{"compound": "half-Heusler TiPtGe", "space_group": "F-43m", "method": "HSE06 hybrid DFT", "theoretical band gap [eV]": 1.6}
{"compound": "ZrSi2N4", "space_group": "I-4", "method": "HSE06 hybrid DFT", "theoretical least direct gap [eV]": 3.95}
{"compound": "BiSb", "space_group": "Pmma", "system": "(011) surface", "method": "r2SCAN+D4", "surface energy [J/m²]": 0.3}
{"compound": "(112) Mn6Cr2Nb3Zr surface", "space_group": "Cm", "method": "r2SCAN meta-GGA", "surface energy [J/m²]": 2.4}
{"compound": "MnLi2GeO4", "space_group": "Pmn21", "method": "r2SCAN+U", "shear modulus [GPa]": 41, "Young's modulus [GPa]": 106}
{"compound": "MoNb2Ba2KO9", "space_group": "P-3m1", "method": "r2SCAN meta-GGA", "shear modulus [GPa]": 107, "Young's modulus [GPa]": 268}
{"compound": "Ni3Ge2", "space_group": "R-3m", "system": "(10-11) surface, no spin", "method": "r2SCAN meta-GGA", "work function [eV]": 4.7}
{"compound": "Sc5Ge2", "space_group": "Pnma", "method": "r2SCAN meta-GGA", "density [g/cm³]": 4.02, "energy above competing phases [meV/atom]": 60, "cohesive energy [eV/atom]": 4.63, "states at Fermi level [per eV per atom]": 0.39}
{"compound": "MnSnVO6", "space_group": "P2/c", "method": "r2SCAN+U+rVV10", "remark": "the magnetic order is undecided", "largest atomic moment [μB]": 3.96, "magnetisation [T]": 0.49, "lead of parallel spins over the best other order [meV per magnetic atom]": 0.0}
{"compound": "ZnMn2SiS5", "space_group": "C222", "method": "r2SCAN+rVV10", "largest atomic moment [μB]": 4.14, "magnetisation [T]": 0.00, "lead of parallel spins over the best other order [meV per magnetic atom]": -121}
{"compound": "GaAgAu2", "space_group": "Pmc21", "method": "PET-MAD, harmonic, on a structure that the potential relaxed and DFT didn't", "lowest optical phonon at Γ (negative if imaginary) by a learned potential [cm⁻¹]": 8, "highest phonon at Γ without the LO shift by a learned potential [cm⁻¹]": 194, "lowest phonon among the waves that double the cell (negative if imaginary) by a learned potential [cm⁻¹]": 4, "most imaginary phonon (negative, or 0 if there is none) by a learned potential [cm⁻¹]": 0, "top of the phonon spectrum by a learned potential [cm⁻¹]": 195, "mean phonon frequency by a learned potential [cm⁻¹]": 102}
{"compound": "InAgSe2", "space_group": "P3m1", "method": "r2SCAN+rVV10", "net moment [μB per atom]": 0.0}
{"compound": "(331) AlGaNi surface", "space_group": "F-43m", "system": "no spin", "method": "r2SCAN meta-GGA", "surface energy [J/m²]": 1.5}
{"compound": "AgTi2", "space_group": "P-3m1", "method": "r2SCAN meta-GGA", "energy of formation [eV per atom]": 0.1, "experiment": "AgTi2 (I4/mmm): formation enthalpy -6.901 kJ/mol (powder, direct synthesis calorimetry)"}
{"compound": "VRhS4", "space_group": "C2/m", "method": "r2SCAN+rVV10", "volume [Å³ per atom]": 20}
{"compound": "MnCo2As", "space_group": "I-4", "method": "r2SCAN meta-GGA", "energy of formation [eV per atom]": -0.1}